DFT results

With PET-OMat-S (machine-learned potential), we obtain for MnFe₂Ni₃ (Pmmm, #47) a volume of 11.4 Å³/atom.
With GGA-PBE, we obtain for Hf₄AgZnGa₆ (C2/m, #12) a volume of 17.4 Å³/atom.
With PET-OMat-S (machine-learned potential), we obtain for IrCo₃Ru₂ (P3̄m1, #164) a volume of 12.7 Å³/atom.
Calculations on platinum (Fm3̄m, #225) with GGA-PBE yield a volume of 15.6 Å³/atom. As measured, it has a volume of 15.08 Å³/atom (diffraction).